DFT results

Formula & Symmetry & Case & Method & Remark & Calculated smallest direct gap [eV] & expt. \\
\hline
Pb2SSe & R3m & - & DFT-PBEsol & - & 1.409 & PbS0.5Se0.5 (alloy, Fm-3m): band gap = 0.33 eV (300 K) \\
AlBN2 & Cm & (001) biaxial strain, ε = +0.5% & HSE06@PBE & - & 4.052 & - \\
GaN3Y2 & I4/mmm & fixed Y2InN3 cell & DFT-PBE & - & 0.501 & - \\
BiSbSe3 & - & sheet, +0.75% biaxial strain in its plane & PBE0@PBE & - & 2.013 & - \\
BePS4Y3 & P-43m & fixed BeSc3PS4 cell & hybrid DFT (HSE06) & - & 2.446 & - \\
BMgNaO3 & C2/c & - & HSE06@PBE & - & 5.715 & - \\
Ge2SiSn & C2/m & (001) biaxial strain, ε = +2% & hybrid DFT (HSE06) & - & 0.334 & - \\
InS3Sc & P6_3/mmc & - & B3LYP & - & 2.485 & - \\
GeO6Si2 & C222 & fixed SnSi2O6 cell & DFT-PBE & - & 3.572 & - \\
SnSi3O8 & C2/m & on the lattice of GeSi3O8 & HSE06@PBE & - & 6.484 & - \\
O6Pb2TiZr & P4/mmm & - & DFT-PBEsol & - & 1.642 & - \\
CdPbSSe & Pmm2 & fixed HgCdSSe cell & DFT-PBEsol & - & 1.055 & - \\
GeLi8O8Si & Amm2 & - & HSE06@PBE & - & 6.497 & - \\
AlGaSb2 & P3m1 & (11-20) biaxial strain, ε = +1% & DFT-PBEsol & doubtful: the gap is so narrow that the bands may be crossed or inverted & 0.061 & - \\
SnO2 & P42/nmc & - & HSE06@PBE & - & 2.231 & SnO2 (tetragonal, P42/mnm): band gap = 3.6 eV \\
YSc2In3N6 & Cm & +2.4% biaxial strain in the (001) plane & HSE03 & - & 2.088 & - \\